First-principles data

compound; space group; case; theory; remark; mean atomic volume [Å^3/atom]; expt.
cerium hafnium oxide Ce2HfO6; P-3m1; -; DFT-PBEsol; -; 12.2; -
Mo3Ru3Al5 intermetallic; Cm; -2.4% biaxial strain in the (001) plane; DFT (LDA); -; 13.9; -
thallium bismuth selenide TlBiSe2; R-3m; -; MACE-MPA-0 (machine-learned potential); -; 31.1; -
cadmium antimonide CdSb4; P21/c; -; DFT-PBEsol; -; 31.5; -
TaNb2VO10; Pm; at 8 GPa; DFT-PBEsol; -; 12.8; -
TiTaAl6; Cmmm; -3% biaxial strain in the (001) plane; EAM (force field); doubtful: it relaxed to a cell whose proportions differ from the given one's by over 8%; 16.4; -
tantalum tungsten carbide Ta3WC4; C2/m; C2/m order with 46% unlike pairs; DFT-PBE; -; 11.0; -
C15 Cr2Zr; -; -; DFT-PBEsol; -; 14.6; volume 15.65 Å³/atom (diffraction)
potassium copper sulfide KCu3S2; C2/m; -; PET-MAD-S 1.6 (machine-learned potential); -; 17.8; volume 18.23 Å³/atom (diffraction)
fcc Er; -; +0.8% uniaxial strain along [001]; MACE-MPA-0 (machine-learned potential); -; 30.8; unstrained Er (P63/mmc): volume 30.50 Å³/atom (43 K, diffraction)
Bi2Sb2S3Te3; Cm; -; PET-OMat-S+D3(BJ) (machine-learned potential); -; 29.1; -
zirconium titanium nickel silicide Zr2TiNiSi4; Pm; -; DFT-PBE; -; 15.6; -
rock-salt ZrN; Fm-3m; -; DFT-r2SCAN; -; 12.0; volume 11.99 Å³/atom (diffraction)
LiPdGa6 intermetallic; P4/mmm; -; DFT-PBE; -; 19.0; -
NbSiC2; P63mc; -; DFT-PBEsol; -; 12.1; -
Cu12As4S13; I-43m; +2% biaxial strain in the (001) plane; DFT-PBEsol; -; 17.7; unstrained Cu12As4S13 (I-43m): volume 18.24 Å³/atom (diffraction)
LiAg3 intermetallic; P63/mmc; +1% biaxial strain in the (0001) plane; PET-OMat-S (machine-learned potential); -; 17.3; -
Sc2Si3N4O3; P-421m; -; MACE-MPA-0 (machine-learned potential); -; 11.4; -
3R-InCuO2; -; -; DFT-PBE; -; 14.5; volume 13.60 Å³/atom (diffraction)
ZrZn4N2As2; P4/mmm; -; r2SCAN+SOC; -; 15.4; -
PbZrO3; P4mm; -2.25% biaxial strain in the (001) plane; DFT-PBE; -; 14.9; unstrained PbZrO3 (Pbam): volume 14.25 Å³/atom (300 K, diffraction)
barium titanium hafnium oxide BaTi2HfO6; R32; -; DFT-PBE; -; 12.5; -
chromium tungsten molybdenum nitride Cr2WMoN4; Pmm2; -; DFT-PBEsol; -; 9.1; -
cadmium nickel zinc oxide CdNi2Zn7O10; P3m1; -; PBE+U; -; 12.7; -